First-principles data

1. Cd2TeSe [Cm]: vdW-DF-cx reciprocal of the direction-averaged inverse hole effective mass 0.177 m₀
2. CuAu-I-type Ga2AsSb: PET-OMAD-S (machine-learned potential) minimum optical phonon frequency ω_min at the Γ point (imaginary modes negative) 66.20 cm-1
3. nickel tantalate [P42/mnm], spins antiparallel between neighbouring (001) planes: revTPSS (remark: doubtful: it includes the strain energy of another functional's geometry) total energy minus that of the run with ferromagnetic starting moments 2.04 meV per Ni atom
4. K2PtSeS [Pmmm], biaxially strained by -0.8% in the (001) plane: LDA a-axis length 3.622 Å, length of lattice vector b 6.957 Å, cell length c 9.385 Å, mass per unit volume 5.397 g cm⁻³, average nearest-neighbor distance 2.714 Å, minimum distance from Pt to its nearest neighbors 2.358 Å
5. rock-salt chromium nitride [Fm-3m]: PBE (remark: not the ground state) incompressibility 207 GPa; vs experiment: bulk modulus 257 GPa (powder, 300 K, synchrotron X-ray diffraction in a large-volume press)
6. Hf2TiRuN4 [Pmmm]: PBE density of states within about 0.2 eV of the Fermi energy 0.484 states/eV per atom, Voigt–Reuss–Hill shear modulus 102.0 GPa, VRH-averaged elastic modulus E 272.0 GPa, Poisson's ratio ν_H in the Hill approximation 0.333, longitudinal sound speed in the polycrystalline material 6.156 km s⁻¹, isotropic aggregate V_S 3.079 km s⁻¹
7. NbAg [Cmmm], keeping the MoAg lattice: WC density of states within about 0.2 eV of the Fermi energy 0.781 states/eV per atom, avg. Fermi velocity v_F 6.022 10⁵ m/s
8. Mg4As2S [P3m1], P3m1 order with 50% unlike pairs: PBEsol energy relative to the P-6m2 ordering with 100% unlike pairs 77.46 meV atom⁻¹
9. Sn4S3Se, 2D form, under an in-plane biaxial strain of +1.5%: PBEsol E(ε) − E(0) 3.113 meV atom⁻¹, mean in-plane 2D stress (positive = tensile) 1.539 N/m
10. Cs2AlGaS4 [C2], biaxially strained by -2.4% in the (001) plane: r²SCAN E(ε) − E(0) 4.211 meV atom⁻¹, mean in-plane normal stress in the tension-positive convention -0.864 GPa
11. hcp magnesium: PBE incompressibility 37 GPa; vs experiment: bulk modulus 35.4 GPa (300 K)
12. Ga3AlN4 [Pm], Pm-type order, 42% pairs of dissimilar atoms: PBEsol a-axis length 5.476 Å, length of lattice vector b 3.164 Å, cell length c 10.28 Å, mass per unit volume 5.446 g cm⁻³, average nearest-neighbor distance 1.918 Å